MoSSe (space group P-6m2) by PBE+D3(BJ) (remark: without LO-TO splitting) → maximum zone-center phonon frequency (no LO-TO splitting) 455 cm^-1; vs expt.: MoSSe (P3m1): highest zone-centre phonon = 442 cm⁻¹ (film, 1 layer, 10 K, Raman)
Zn3Te2S (space group #36) by MACE-MPA-0+D3(BJ) (machine-learned potential) (remark: without LO-TO splitting) → maximum zone-center phonon frequency (no LO-TO splitting) 291 cm^-1
indium aluminum oxide InAlO3 (space group #194), +1% (10-10) biaxial strain by r²SCAN (remark: without LO-TO splitting) → maximum zone-center phonon frequency (no LO-TO splitting) 761 cm^-1
CaAu2In (space group Fm-3m), on the lattice of YAu2In by PET-OMAD-S (machine-learned potential) (remark: without LO-TO splitting) → maximum zone-center phonon frequency (no LO-TO splitting) 207 cm^-1